When MgAg2GeSe4 (I-4) is calculated with PET-MAD-S 1.6 (machine-learned potential), the bulk modulus is 47 GPa. We ran r²SCAN+SOC on Lu₂LaNO₂ (P3̄m1) and found that its volume is 14.3 Å³/atom. When La₆As₂SbBi₃ (C2/m) (at 1.5 GPa) is calculated with hybrid DFT (HSE06), the density of states within about 0.4 eV of the Fermi level is 0.112 states/eV per atom. When WSr₂O₅ (C2/c) (+2.4% biaxial strain in (001), no Poisson relaxation) is calculated with DFT (PBEsol), the highest zone-centre vibration of the computed cell is 905.3 cm⁻¹, the energy relative to the unstrained cell is 7.000 meV/atom and the mean in-plane stress, positive in tension is 3.448 GPa. We ran rev-vdW-DF2 on AtBr₃ (Cmc2₁) and found that its volume is 36.5 Å³/atom. When SrCu2 (Fd-3m) is calculated with DFT (r2SCAN), the density is 6.128 g/cm³, the mean distance to the nearest neighbour is 2.898 Å, the lattice constant a is 7.750 Å and the mean distance from the Cu site to its 6 nearest neighbours is 2.740 Å. When AlRu₃Ti₂ (P4/mmm) (under biaxial strain of +2.4% in the (001) plane) is calculated with hybrid DFT (HSE06), the calculated band gap is 0.00 eV. When Zn₂CdMgS₄ (Amm2) is calculated with DFT (r2SCAN), the mean electron mass is 0.22 m_e. When ZrSc₂N₃ (P3̄m1) is calculated with DFT (PBEsol), the bulk modulus is 231 GPa. When Hg₃Cd₅S₈ (P3m1) is calculated with DFT (PBEsol) (remark: without LO-TO splitting), the top optical phonon is 292 cm-1. We ran hybrid DFT (HSE06) on Sn₂Ga₂Zn₂Sb₅As (C2) (remark: doubtful) and found that its calculated band gap is 0.23 eV. We ran DFT (r2SCAN) on TlZnCsH₄ (I4mm) and found that its lowest optical phonon at the zone centre (negative if imaginary) is -470.1 cm⁻¹. When BaSeBr (Immm) (ε_[010] = -4.5%, uniaxial) is calculated with hybrid DFT (HSE06), the calculated smallest direct gap is 2.706 eV. We ran MACE-MPA-0 (machine-learned potential) on zinc tin phosphide (ZnSnP₂) (P4̄m2) (under biaxial strain of -1% in the (001) plane) and found that its volume is 23.1 Å³/atom. When rhombohedral perovskite LAO is calculated with r²SCAN+D4, the volume is 10.8 Å³/atom. In the lab, it shows a volume of 11.05 Å³/atom (diffraction). We ran hybrid DFT (HSE06) on LaLuSbBi (Cm) and found that its density of states within about 0.4 eV of the Fermi level is 0.106 states/eV per atom.